Computed values

Compound & Space group & System & Theory & Remark & Volume [Å³/atom] & experiment \\
\hline
intermetallic ZrPtZn & Cmcm & - & SevenNet-l3i5 (machine-learned potential) & - & 17.8 & - \\
ordered Mg$_{0.25}$Cd$_{0.75}$Se & P$\bar{4}$3m & - & LDA & - & 26.6 & - \\
intermetallic TiAgAl$_{3}$ & P3m1 & - & PET-MAD-S 1.6 (machine-learned potential) & - & 17.8 & - \\
CaMg$_{5}$Se$_{6}$ (calcium magnesium selenide) & C2/m & +1% biaxial strain in the (100) plane & r2SCAN & - & 21.7 & - \\
Ta3W4Mo & Pmm2 & - & OFR2 & - & 16.7 & - \\
intermetallic AlCu & P6/mmm & +2.4% uniaxial strain along [1-100] & LDA & - & 14.6 & unstrained AlCu (C2/m): volume 14.03 Å³/atom (diffraction) \\
AuCuIn$_{2}$Se$_{4}$ (gold copper indium selenide) & I$\bar{4}$ & - & HSE06 & - & 26.2 & - \\
La$_{2}$HfZrGe$_{2}$ (lanthanum hafnium zirconium germanide) & C2/m & - & HSE12s & - & 25.6 & - \\
ScSbSe$_{3}$ & P2$_{1}$/m & -2% uniaxial strain along [100] & HSE06+D3(BJ) & - & 24.6 & - \\
V2Ni & C2/m & - & PBEsol & - & 11.9 & - \\
SrOs2O6 & P-31m & - & SevenNet-0 (machine-learned potential) & - & 14.6 & - \\
Pt$_{3}$Sn$_{2}$S$_{2}$ (platinum tin sulfide) & R$\bar{3}$m & - & SG4 & - & 19.5 & - \\
ordered Hf$_{0.5}$Ti$_{1.5}$N & Imma & - & r2SCAN+SOC & - & 13.1 & - \\
intermetallic Ru$_{2}$PdAl$_{2}$ & Fmm2 & - & BEEF-vdW & - & 14.1 & - \\
Au$_{3}$CoNi$_{2}$O$_{6}$ (gold cobalt nickel oxide) & C2/m & - & SevenNet-l3i5 (machine-learned potential) & not the ground state & 12.0 & - \\
B2Al2P3As & P3m1 & - & PBEsol & - & 16.4 & - \\
TaNbTi$_{2}$C$_{3}$ (tantalum niobium titanium carbide) & R3m & - & PET-MAD-S 1.6 (machine-learned potential) & - & 12.0 & - \\
intermetallic Sc$_{2}$Ni$_{8}$AlIn & Immm & - & MACE-MPA-0 (machine-learned potential) & - & 14.0 & - \\
BaSr$_{3}$Cl$_{4}$I$_{4}$ & I4mm & - & SevenNet-0 (machine-learned potential) & - & 37.2 & - \\
Rh3Zn2Sb & P-3m1 & - & BEEF-vdW & - & 15.2 & - \\
delafossite ScCuO$_{2}$ & R$\bar{3}$m & -1.2% uniaxial strain along [0001] & PBEsol & - & 12.6 & unstrained ScCuO2 (R-3m): volume 12.75 Å³/atom (diffraction) \\
intermetallic TiNb$_{3}$ & Fm$\bar{3}$m & - & r2SCAN-L & - & 17.8 & - \\
t-Se & - & +0.75% uniaxial strain along [1-100] & r2SCAN+D3(BJ) & doubtful: it relaxed to a cell whose proportions differ from the given one's by over 8% & 27.2 & unstrained Se (P3121): volume 26.10 Å³/atom (diffraction) \\
RbKBaSrBr6 & R3 & - & PET-OMAD-S+D3(BJ) (machine-learned potential) & - & 38.3 & - \\
FrLuSe$_{2}$ (francium lutetium selenide) & R$\bar{3}$m & - & PET-MAD-S 1.6 (machine-learned potential) & - & 32.6 & - \\
Ga$_{3}$BP$_{4}$ & Pmm2 & - & GFN1-xTB (tight binding) & - & 19.7 & - \\
Li2ThGeSe4 & P2/m & - & r2SCAN & - & 23.7 & - \\
RbScO2 & P63/mmc & at 3 GPa & r2SCAN+D3(BJ) & - & 14.1 & RbScO2 (P63/mmc) at ambient pressure: volume 14.63 Å³/atom (diffraction) \\
V$_{2}$WMoSi$_{4}$ (vanadium tungsten molybdenum silicide) & Pmm2 & - & PBEsol & - & 13.7 & - \\
Mg$_{3}$Sb$_{2}$O$_{8}$ & R$\bar{3}$m & - & SevenNet-l3i5 (machine-learned potential) & - & 12.3 & - \\
ordered W$_{0.75}$Mo$_{0.25}$ & P4/nmm & - & LDA & - & 15.4 & - \\
Ga6N2P3As & P3m1 & +1% biaxial strain in the (0001) plane & r2SCAN & - & 17.8 & - \\